First-principles data

Calculations on La2RuCu3 (space group R-3m) with SevenNet-0 (machine-learned potential) yield a bulk modulus of 97 GPa.
Calculations on ZnSrLiF6 (space group P312) (+1.5% biaxial strain in (0001), no Poisson relaxation) with GGA-PBEsol yield a lowest optical phonon at the zone centre (negative if imaginary) of 85.03 cm⁻¹.
With r2SCAN meta-GGA, we obtain for beta-SrGeP2O8 a volume of 12.2 Å³/atom. As measured, SrGeP2O8 (C2/c) has a volume of 12.17 Å³/atom (293 K, diffraction).
Calculations on magnesium scandium selenide (space group R-3m) with DFT-LDA yield a volume of 26.0 Å³/atom.
With r2SCAN meta-GGA, we obtain for ScSi2TaO8 (space group I-4m2) a calculated band gap of 4.16 eV.
Calculations on Bi2O2S (space group Pnnm) (+1% uniaxial strain along [001], other dimensions held) with r2SCAN meta-GGA yield an energy relative to the unstrained cell of 0.830 meV/atom and a uniaxial stress, positive in tension of 1.451 GPa.
With GGA-PBEsol, we obtain for AuRhTa2 (space group P4/mmm) a density of states within about 0.4 eV of the Fermi level of 0.631 states/eV per atom, a highest zone-centre vibration of the computed cell of 207.7 cm⁻¹ and an energy of mixing from TaRh and TaAu in the P4/mmm structure of -19.98 meV/atom.
Calculations on Lu3CuAg2O6 (space group C2/m) with r2SCAN meta-GGA (remark: doubtful) yield a hole mass (harmonic mean over directions) of 3.910 m_e.
Calculations on Au2RhSc (space group P4/mmm) with SCAN yield a formation energy of -0.83 eV/atom.
Calculations on ZrSe (space group P4/nmm) with r2SCAN meta-GGA (remark: without LO-TO splitting) yield a highest zone-center phonon frequency of 213 cm-1.
With DD-PBE0, we obtain for nitrogen (space group P63/mmc) (uniaxial strain ∥ [11-20]: +4.5%) a calculated band gap of 14.46 eV. Experimentally, N2 (Pa-3) has an optical gap of 8.5 eV (film, 6 K, VUV absorption).
With DD-r²SCANH, we obtain for Al2Se2Te (space group I41md) (8 GPa) a calculated smallest direct gap of 3.178 eV.